Computed values

Compound  Symmetry  System  Method  Remark  Result  measured
ordered In1.5Al0.5O3  R3, rhombohedral  -  WC  -  CBM effective mass 0.19 m_0  -
CdMn2O6Sn  R3, rhombohedral  -  MACE-MPA-0 (machine-learned potential)  -  average volume per atom 12 Å3/atom  -
CuLiNa2Se2  P-6m2, hexagonal  -  PBEsol  -  E_form -0.8 eV atom⁻¹  -
ordered Mg0.2Zn0.8S  R3m, rhombohedral  +1% (0001) biaxial strain  PBE  -  computed band gap Eg 2.1 eV  -
GeO2  Cc  +1.5% biaxial strain in the (001) plane, other dimensions held  HSE06@PBE  -  computed direct band gap 5.132 eV  unstrained GeO2 (rutile, P42/mnm): band gap = 4.68 eV (10 K, optical absorption)
As2CdPb2  Cmc21, orthorhombic  -  PBE  -  longest Pb–neighbour distance in the first coordination sphere 3.207 Å  -
indium monoiodide  Cmcm, orthorhombic  -  rev-vdW-DF2  -  CBM effective mass 0.23 m_0  -
trigonal tellurium  P3221, trigonal  +3.6% strain along the [0001] axis, no transverse cell relaxation  revPBE  doubtful: so small a gap may close between the k-points  computed band gap Eg 0.0 eV  unstrained Te (P3121): band gap = 0.35 eV (300 K)